First-principles data

When In2Ga2AlP5 (R3m) is calculated with GGA-PBEsol, the cell volume per atom is 22.2 Å^3/atom.
We ran MACE-MPA-0 (machine-learned potential) on cubic HfS2O6 (Pa-3, cubic) and found that its cell volume per atom is 16.6 Å^3/atom.
When rhombohedral PbZnSeTe (R3m, rhombohedral) is calculated with GGA-PBE, the cell volume per atom is 34.7 Å^3/atom.
When rhombohedral Li2SbBiO6 (R3, rhombohedral) is calculated with r2SCAN+rVV10, the cell volume per atom is 11.6 Å^3/atom.
We ran DFT-LDA on MoP (P-6m2) and found that its cell volume per atom is 13.9 Å^3/atom. Measurements on MoP (P-6m2) find a volume of 14.35 Å³/atom (diffraction).
We ran CHGNet 0.3.0 (machine-learned potential) on monoclinic LiFeP2O7 (P21, monoclinic) (biaxial ε∥ = -1.5%, (001) plane) and found that its cell volume per atom is 12.0 Å^3/atom. Experimentally, unstrained LiFeP2O7 (P21) has a volume of 11.60 Å³/atom (diffraction).
We ran GGA-PBE on rhombohedral InAlN2 (R3m, rhombohedral) (uniaxial [0001] strain of -1.6%) and found that its cell volume per atom is 13.2 Å^3/atom.
When NiSi2 (Fm-3m) is calculated with r²SCAN, the cell volume per atom is 13.0 Å^3/atom. Measurements on it find a volume of 13.17 Å³/atom (diffraction).
We ran GGA-PBEsol on monoclinic ZrS2 (P21/c, monoclinic) (biaxial ε∥ = -0.8%, (010) plane) and found that its cell volume per atom is 19.6 Å^3/atom.
When rhombohedral SrAl2SnO6 (R32, rhombohedral) (external pressure of 7.5 GPa) is calculated with rigid-ion Morse (force field), the cell volume per atom is 10.1 Å^3/atom.
When MoNi (P4/mmm) (-0.8% biaxial strain in the (001) plane) is calculated with GGA-PBEsol, the cell volume per atom is 12.7 Å^3/atom.
We ran r2SCAN+rVV10 on orthorhombic MgZnO2 (Pmn21, orthorhombic) and found that its cell volume per atom is 11.7 Å^3/atom.